Si7C (Pm, #6), under biaxial strain of +3% in the (100) plane by GFN1-xTB (tight binding) -> density of states within about 0.2 eV of the Fermi level 0.030 states/eV per atom, energy relative to the unstrained cell 17.96 meV/atom, mean in-plane stress, positive in tension 4.806 GPa
ordered Sr0.5Ca0.5Te2 (P4/nbm, #125), under uniaxial strain of +1.6% in the [110] direction, other dimensions fixed by HSEsol -> calculated band gap 0.7 eV
PdAlCl6 (P-1, #2) by r2SCAN -> calculated band gap 0.0 eV
MgIn2HfO6 (R-3, #148) by SevenNet-l3i5 (machine-learned potential) -> lowest optical phonon at the zone centre (negative if imaginary) 115.1 cm⁻¹
Ni2PdAl (P4/mmm, #123) by EAM (force field) -> shear modulus (Hill average) 35.75 GPa, Young's modulus (Hill average) 95.85 GPa, elastic constant C11 128.3 GPa, elastic constant C12 78.66 GPa, elastic constant C13 91.19 GPa, elastic constant C33 124.5 GPa
Sb4SSe3Te2 (R3m, #160) by vdW-DF-cx -> mean electron mass 0.21 m_e
UO2Br (Cmcm, #63), +2.4% [100] uniaxial strain by HSE06+D3(BJ) -> net moment 0.2 μB/atom
ZrTiMo2Si2 (Pmn21, #31) by PBEsol -> bulk modulus 194 GPa
Ti7CoCu8 (Pmm2, #25), -3% [001] uniaxial strain by PBEsol -> volume 13 Å³/atom
La2Ni4GeSb3 (P-4m2, #115) by revTPSS (remark: doubtful) -> density of states within about 0.2 eV of the Fermi level 0.477 states/eV per atom
ZrCu2Sn (P63/mmc), -1.2% biaxial strain in the (0001) plane by r2SCAN -> strain normal to the (0001) plane 1.060 %
TaNb3N4 (Cm) by MACE-MPA-0 (machine-learned potential) -> lowest optical phonon at the zone centre (negative if imaginary) 128.1 cm⁻¹
Ti4GeSe10 (P-3m1, #164) by HSE06+D3(BJ) -> density of states within about 0.4 eV of the Fermi level 0.117 states/eV per atom
SiO2 (P212121, #19), under biaxial strain of +1% in the (010) plane by PET-OMAD-S (machine-learned potential) -> volume 15 Å³/atom; vs experiment: unstrained SiO2 (P3221): volume 12.55 Å³/atom (diffraction)
TiMo2Co (Imm2, #44), spin spiral, turn angle 90° by LDA -> net moment 0.0 μB/atom
CoPtAl2 (P21, #4), +0.75% [100] uniaxial strain by PBEsol -> net moment 0.2 μB/atom
Sc5Sb4S (I4/mmm) by HSEsol -> density of states within about 0.2 eV of the Fermi level 0.202 states/eV per atom
In6Ag2Ga (P-3m1, #164) by r2SCAN -> density of states within about 0.2 eV of the Fermi level 0.368 states/eV per atom
Al5NPAs3 (R3m, #160), external pressure of 1.5 GPa by PBEsol -> volume 19 Å³/atom
Sc4In4Te7Se (R3m, #160) by PBEsol -> calculated band gap 0.0 eV
CoPb2 (Fddd, #70), cell parameters taken from CoIn2 by vdW-DF2 -> density of states within about 0.4 eV of the Fermi level 0.693 states/eV per atom
Co2Cu5 (R-3m) by EAM (force field) -> bulk modulus 140 GPa
Cu2SnSiP4 (Ama2, #40) by r2SCAN -> calculated band gap 0.0 eV
Ba4Bi2S (I4/mmm, #139), external pressure of 4.5 GPa by r2SCAN+D4 -> volume 40 Å³/atom